Computed values

| crystal | space group | system | theory | remark | highest Γ-point phonon frequency [cm^-1] | experiment |
|---|---|---|---|---|---|---|
| LiVTe2 | P63/mmc | in the unit cell of LiNbTe2 | GGA-PBEsol | without LO-TO splitting | 309 | - |
| Si2Te | Cmcm | - | r2SCAN+rVV10 | without LO-TO splitting | 496 | - |
| La2TiNbGe2 | P-4m2 | biaxially strained by +2% in the (001) plane | GGA-PBEsol | without LO-TO splitting | 243 | - |
| HfTiNb2Ge2 | I4mm | - | r²SCAN | without LO-TO splitting | 300 | - |
| LaAuAs | P63/mmc | in the unit cell of LaPdAs | GGA-PBEsol | without LO-TO splitting | 212 | - |
| AgGa2AsTe2 | I-4m2 | - | r²SCAN | without LO-TO splitting | 248 | - |
| BiSb3 | R-3m | - | HSE06 | without LO-TO splitting | 159 | - |
| SnSe2 (tin(IV) selenide) | R3m | - | optPBE-vdW | without LO-TO splitting | 185 | - |
| Mg3Pt2Au | P4/mmm | - | PET-OMat-S (machine-learned potential) | without LO-TO splitting | 302 | - |
| InSb3Se3Te3 | Pm | - | r2SCAN+rVV10 | without LO-TO splitting | 192 | - |
| NbFe2In | Fm-3m | biaxially strained by -1% in the (110) plane | MACE-MPA-0 (machine-learned potential) | without LO-TO splitting | 217 | - |
| LaPtSi | I41md | -1.5% biaxial strain in the (001) plane, other dimensions held | GGA-PBEsol | without LO-TO splitting | 358 | - |
| AlSiTe | R-3m | strained +3% in shear between [1-100] and [0001] | rev-vdW-DF2 | without LO-TO splitting | 473 | - |
| ZrTiO4 (zirconium titanate) | Pmc21 | - | r²SCAN | without LO-TO splitting | 979 | ZrTiO4 (alloy, Pbcn): highest zone-centre phonon 799 cm⁻¹ (Raman spectroscopy) |
| TiZn2Si | P4/mmm | biaxially strained by +1% in the (001) plane | MACE-MPA-0 (machine-learned potential) | without LO-TO splitting | 283 | - |
| LiAsCO | Cmcm | - | rVV10 | without LO-TO splitting | 1720 | - |
| BaHSCl | P63mc | - | GGA-PBEsol | without LO-TO splitting | 2609 | - |
| HfTiSi | P4/nmm | +2.4% uniaxial strain along [110], other dimensions held | HSE06 | without LO-TO splitting | 356 | - |
| Ge7Si | R3m | - | GFN1-xTB (tight binding) | without LO-TO splitting | 314 | - |
| Na2InGaTe4 | I-42m | - | GGA-PBEsol | without LO-TO splitting | 217 | - |
| Ti4Ru | I4/m | - | GGA-PBEsol | without LO-TO splitting | 288 | - |
| CaMnSi2O6 | R-3 | uniaxial strain ∥ [11-20]: -3% | LC-ωPBE | without LO-TO splitting | 1118 | - |
| WRu2In | P4/mmm | - | PET-OMat-S (machine-learned potential) | without LO-TO splitting | 179 | - |
| Pt2NiCuAl2 | R3m | - | GGA-PBEsol | without LO-TO splitting | 326 | - |
| KLiPdCl6 | P312 | - | GGA-PBEsol | without LO-TO splitting | 350 | - |
| SnGe5Si2 | Amm2 | - | GGA-PBEsol | without LO-TO splitting | 371 | - |
| Y2SSe2 | Immm | - | GGA-PBEsol | without LO-TO splitting | 266 | - |
| InAlN2 | P-4m2 | at 3 GPa | GGA-PBEsol | without LO-TO splitting | 643 | - |
| Cs2KRbAu4Se4 | Imm2 | - | GGA-PBEsol | without LO-TO splitting | 235 | - |
| VRh2 | Cmcm | - | GGA-PBEsol | without LO-TO splitting | 249 | - |
| Y2Cu3In | Cm | - | GGA-PBEsol | without LO-TO splitting | 200 | - |
| Cd3Sc3P3SeS2 | Cm | - | PET-OMat-S (machine-learned potential) | without LO-TO splitting | 322 | - |